When L12 PtFe₃ ((110) in-plane biaxial strain of +2.4%) is calculated with TM, the volume per atom is 12.9 Å³ per atom. In experiments on unstrained PtFe3 (Pm-3m), the volume is 12.97 Å³/atom (diffraction).